{"compound": "AgAlTe₂", "space_group": "I4̄2d", "method": "LDA", "remark": "without LO-TO splitting", "highest phonon wavenumber at q = 0 (without LO–TO splitting) [1/cm]": 318}
{"compound": "CuAlSiSe₄", "space_group": "I4̄", "system": "+3% biaxial strain in the (001) plane, other dimensions held", "method": "PBE", "remark": "without LO-TO splitting", "highest phonon wavenumber at q = 0 (without LO–TO splitting) [1/cm]": 377}
{"compound": "Ge₂Sn₂SeTe₃", "space_group": "P4/mmm", "method": "MACE-MPA-0 (machine-learned potential)", "remark": "without LO-TO splitting", "highest phonon wavenumber at q = 0 (without LO–TO splitting) [1/cm]": 131}
{"compound": "Sc₂O₂S", "space_group": "I4/mmm", "method": "RPBE", "remark": "without LO-TO splitting", "highest phonon wavenumber at q = 0 (without LO–TO splitting) [1/cm]": 589}
{"compound": "HgMg₂SeTe₂", "space_group": "P3m1", "system": "+1.2% biaxial strain in the (0001) plane", "method": "PBE+D3(BJ)", "remark": "without LO-TO splitting", "highest phonon wavenumber at q = 0 (without LO–TO splitting) [1/cm]": 299}
{"compound": "PdNiZn₂", "space_group": "P4/mmm", "method": "PET-OMat-S (machine-learned potential)", "remark": "without LO-TO splitting", "highest phonon wavenumber at q = 0 (without LO–TO splitting) [1/cm]": 215}
{"compound": "rhombohedral Bi", "space_group": "R-3m", "system": "-1.5% biaxial strain in the (0001) plane, other dimensions held", "method": "PBEsol", "remark": "without LO-TO splitting", "highest phonon wavenumber at q = 0 (without LO–TO splitting) [1/cm]": 98, "experiment": "unstrained Bi (rhombohedral, R-3m): highest zone-centre phonon = 90 cm⁻¹ (single crystal, 300 K, Raman scattering)"}
{"compound": "Mg₂SiO₄", "space_group": "P3̄m1", "method": "MACE-MPA-0 (machine-learned potential)", "remark": "without LO-TO splitting", "highest phonon wavenumber at q = 0 (without LO–TO splitting) [1/cm]": 916, "experiment": "Mg2SiO4 (Fd-3m): highest zone-centre phonon = 834 cm⁻¹ (Raman)"}
{"compound": "2H-GaP", "method": "r2SCAN", "remark": "without LO-TO splitting", "highest phonon wavenumber at q = 0 (without LO–TO splitting) [1/cm]": 379, "experiment": "GaP (F-43m): highest zone-centre phonon = 364.2 cm⁻¹ (far-infrared ellipsometry)"}
{"compound": "Hg₇S₄Se₃", "space_group": "R3m", "method": "Stillinger-Weber (force field)", "remark": "without LO-TO splitting", "highest phonon wavenumber at q = 0 (without LO–TO splitting) [1/cm]": 342}
{"compound": "GeZrTiO6", "space_group": "P3m1", "method": "SevenNet-0 (machine-learned potential)", "remark": "without LO-TO splitting", "highest phonon wavenumber at q = 0 (without LO–TO splitting) [1/cm]": 601}
{"compound": "rutile WO₂", "space_group": "P4₂/mnm", "method": "PBE", "remark": "without LO-TO splitting", "highest phonon wavenumber at q = 0 (without LO–TO splitting) [1/cm]": 707}
{"compound": "fluorite-type Al2Cu", "space_group": "Fm-3m", "system": "+1.5% biaxial strain in the (001) plane", "method": "PET-OMat-S (machine-learned potential)", "remark": "without LO-TO splitting", "highest phonon wavenumber at q = 0 (without LO–TO splitting) [1/cm]": 290}
{"compound": "2H-WSe2", "space_group": "P63/mmc", "method": "LDA", "remark": "without LO-TO splitting", "highest phonon wavenumber at q = 0 (without LO–TO splitting) [1/cm]": 310, "experiment": "highest zone-centre phonon = 310 cm⁻¹ (resonant Raman scattering)"}
{"compound": "MgHgTe₂", "space_group": "P3m1", "method": "r2SCAN+D4", "remark": "without LO-TO splitting", "highest phonon wavenumber at q = 0 (without LO–TO splitting) [1/cm]": 247}
{"compound": "TlAlF₄", "space_group": "P4/mmm", "system": "+1.5% uniaxial strain along [001]", "method": "PBEsol", "remark": "without LO-TO splitting", "highest phonon wavenumber at q = 0 (without LO–TO splitting) [1/cm]": 629}
{"compound": "Sr₂ZnN₂", "space_group": "I4/mmm", "system": "+2% biaxial strain in the (100) plane", "method": "PBEsol", "remark": "without LO-TO splitting", "highest phonon wavenumber at q = 0 (without LO–TO splitting) [1/cm]": 631}
{"compound": "CuAlTe₂", "space_group": "I4̄2d", "system": "-2.4% uniaxial strain along [110]", "method": "PBEsol", "remark": "without LO-TO splitting", "highest phonon wavenumber at q = 0 (without LO–TO splitting) [1/cm]": 330}
{"compound": "1T-TiSe₂", "space_group": "P3̄m1", "method": "r2SCAN+rVV10", "remark": "without LO-TO splitting", "highest phonon wavenumber at q = 0 (without LO–TO splitting) [1/cm]": 304}
{"compound": "NbW₂Mo₂Si₁₀", "space_group": "Fmmm", "method": "PET-OMAD-S (machine-learned potential)", "remark": "without LO-TO splitting", "highest phonon wavenumber at q = 0 (without LO–TO splitting) [1/cm]": 406}
{"compound": "GeS", "system": "ultrathin sheet, -1.2% uniaxial strain in its plane, at right angles to a shortest lattice vector", "method": "PBEsol", "remark": "without LO-TO splitting", "highest phonon wavenumber at q = 0 (without LO–TO splitting) [1/cm]": 337}
{"compound": "In₂GaAlO₆", "space_group": "R3", "method": "MACE-MPA-0+D3(BJ) (machine-learned potential)", "remark": "without LO-TO splitting", "highest phonon wavenumber at q = 0 (without LO–TO splitting) [1/cm]": 649}
{"compound": "YAgS₂O₈", "space_group": "Amm2", "method": "MACE-MPA-0 (machine-learned potential)", "remark": "without LO-TO splitting", "highest phonon wavenumber at q = 0 (without LO–TO splitting) [1/cm]": 1106}
{"compound": "MoW₃", "space_group": "Fm3̄m", "method": "MACE-MPA-0 (machine-learned potential)", "remark": "without LO-TO splitting", "highest phonon wavenumber at q = 0 (without LO–TO splitting) [1/cm]": 217}
{"compound": "Ca2TiSnO6", "space_group": "Pmm2", "method": "rigid-ion Morse (force field)", "remark": "doubtful; without LO-TO splitting", "highest phonon wavenumber at q = 0 (without LO–TO splitting) [1/cm]": 836}
{"compound": "ScNaSn", "space_group": "F4̄3m", "method": "PBE", "remark": "without LO-TO splitting", "highest phonon wavenumber at q = 0 (without LO–TO splitting) [1/cm]": 246}
{"compound": "RbKCa₂F₆", "space_group": "Fm3̄m", "method": "vdW-DF2", "remark": "without LO-TO splitting", "highest phonon wavenumber at q = 0 (without LO–TO splitting) [1/cm]": 470}
{"compound": "SrZrO₃", "space_group": "Pm3̄m", "system": "on the lattice of SrTiO3", "method": "PBEsol", "remark": "without LO-TO splitting", "highest phonon wavenumber at q = 0 (without LO–TO splitting) [1/cm]": 836}
{"compound": "Nb2S5", "space_group": "C2/m", "method": "SevenNet-l3i5 (machine-learned potential)", "remark": "without LO-TO splitting", "highest phonon wavenumber at q = 0 (without LO–TO splitting) [1/cm]": 492}
{"compound": "Ge3Si", "space_group": "P-6m2", "system": "-1% uniaxial strain along [0001]", "method": "Tersoff (force field)", "remark": "without LO-TO splitting", "highest phonon wavenumber at q = 0 (without LO–TO splitting) [1/cm]": 507}
{"compound": "SrCaS₂", "space_group": "R3̄m", "method": "LDA", "remark": "without LO-TO splitting", "highest phonon wavenumber at q = 0 (without LO–TO splitting) [1/cm]": 261}
{"compound": "hexagonal close-packed Zn", "system": "+1% uniaxial strain along [0001]", "method": "PET-OMat-S (machine-learned potential)", "remark": "doubtful: it relaxed to a cell whose proportions differ from the given one's by over 8%; without LO-TO splitting", "highest phonon wavenumber at q = 0 (without LO–TO splitting) [1/cm]": 163, "experiment": "unstrained Zn (hcp, P63/mmc): highest zone-centre phonon = 4.57 THz (80 K, Γ3+ mode)"}